Calculated properties

cesium tellurate (Cs2TeO4) [I4/mmm] | LAK (remark: doubtful) | effective mass of electrons 0.71 m0
Li5NBr2 [Immm], P = 12 GPa | DFT (LDA) | calculated band gap Eg 2.02 eV
ordered Mg0.4Cd0.6S [R3m], P = 1 GPa | DFT (r2SCAN) | calculated band gap Eg 2.19 eV
YZrGe [P4/nmm] | DFT-PBEsol | bulk resistivity at room temperature 54.3 μΩ cm
Zr2PdSb3 [P-4m2] | hybrid DFT (HSE06) | density of states N(E) averaged over approximately EF ± 0.2 eV 0.370 states/eV per atom
NiCoMn2Y2Ge4 [C222] | hybrid DFT (HSE06) (remark: doubtful: the cell isn't fully relaxed) | formation energy -0.62 eV atom⁻¹
Zn3Ti [P63/mmc], at the lattice parameters of ZrZn3 | DFT (r2SCAN) | density of states N(E) averaged over approximately EF ± 0.2 eV 0.561 states/eV per atom
Pd3W [P63/mmc] | vdW-DF2 | calculated band gap Eg 0.00 eV
ordered Cs0.4Li0.6At [C2/m], ε_biax = +3.6% in the (100) plane | hybrid DFT (HSE06) | calculated minimum direct band gap 3.712 eV | E(ε) − E(0) 4.243 meV/atom | avg. in-plane stress (+ = tension) 0.443 GPa
In2SbS [P4/mmm] | hybrid DFT (HSE06) | density of states N(E) averaged over approximately EF ± 0.2 eV 0.265 states/eV per atom | Hill-averaged shear modulus GH 32.38 GPa | VRH-averaged elastic modulus E 82.62 GPa | elastic tensor component C11 109.9 GPa | elastic tensor component C12 58.53 GPa | elastic tensor component C13 25.53 GPa
HfRb2Cl4Br2 [I4/m] | DFT (LDA) | formation energy -2.11 eV atom⁻¹
ZnHgSeS [Cc], uniaxially strained by -2.4% along [010] | DSH | calculated minimum direct band gap 1.564 eV
alpha-NaFeO2-type SrHfN2 [R-3m] | PET-OMAD-S (machine-learned potential) | bulk modulus B 163 GPa
GaSnSr2Si [Pm] | PET-MAD-S 1.6 (machine-learned potential) | bulk modulus B 42 GPa
Cs2LiSbCl6 [Fm-3m] | DFT-PBEsol | lowest q = 0 optical phonon frequency ν_opt (minus sign if imaginary) 38.05 cm-1
CuPN2 [I-42d], -3.6% uniaxial strain along [001], other dimensions held | DFT (r2SCAN) | E(ε) − E(0) 14.17 meV/atom | uniaxial stress (+ tensile, − compressive) -13.35 GPa
Co3ZrSc2 [P4/mmm] | DFT (r2SCAN) | density of states N(E) averaged over approximately EF ± 0.4 eV 0.405 states/eV per atom | spin polarization P close to the Fermi level 36.29 % | max. atomic spin moment ms 1.205 μ_B
Pb2Ge3SeTe4 [Imm2] | r²SCAN+rVV10 | formation energy -0.20 eV atom⁻¹
AuRbSeO2 [C2/c] | DFT-PBEsol | static dielectric constant κ 7.4
ordered Mg0.8Zn0.2Te [R3m] | SevenNet-l3i5 (machine-learned potential) | formation energy -0.79 eV atom⁻¹
Ni2SrBaSi2 [P4mm] | vdW-DF3-opt2 | density of states N(E) averaged over approximately EF ± 0.2 eV 0.669 states/eV per atom
Mn2Cd2SeTe3 [P3m1] | r²SCAN+rVV10 (remark: not the ground state) | effective mass of electrons 0.11 m0
Ag2H6N2IBr [Pm] | TM | orientationally averaged effective hole mass (harmonic average) 1.813 m0 | mixing enthalpy with respect to P21/m AgH3NBr and P21/m AgH3NI 4.051 meV/atom
BaTiO3 [Amm2], +1.12% shear strain between [100] and [001] | DFT (r2SCAN) (remark: without LO-TO splitting) | highest optical phonon frequency at Γ 549 cm-1 [measured: unstrained BaTiO3 (Amm2): highest zone-centre phonon = 532 cm⁻¹ (Raman scattering)]